Within MACE-MPA-0 (machine-learned potential), the Al-Ta-W compound AlTa2W5 in Pm is found to have an E_f of -0.01 eV atom⁻¹.
Within MGGAC, rhombohedral S (remark: doubtful) is found to have an electron effective mass of 1.55 m_0.
Experiment gives ErNiSb (F-43m) a volume of 20.55 Å³/atom (diffraction). Within MACE-MPA-0 (machine-learned potential), half-Heusler ErNiSb in F-43m is found to have a mean atomic volume of 21.1 Å³ per atom.
Within PBEsol, Rh5Zn4Al in P4/mmm is found to have a minimum optical phonon frequency ω_min at the Γ point (imaginary modes negative) of 72.36 cm^-1.
Within r²SCAN, Mn2Co3Au3 in Pmmm is found to have a minimum optical phonon frequency ω_min at the Γ point (imaginary modes negative) of 67.68 cm^-1.
Rb2GeH5F in I4mm was studied in PBEsol, where its B0 equals 18 GPa.
Within SevenNet-0 (machine-learned potential), the Y-Au-Ag compound Y2AuAg3 in P4mm is found to have a B0 of 75 GPa.
LiNCO in Pm was studied in r2SCAN50, where its theoretical energy band gap equals 8.47 eV.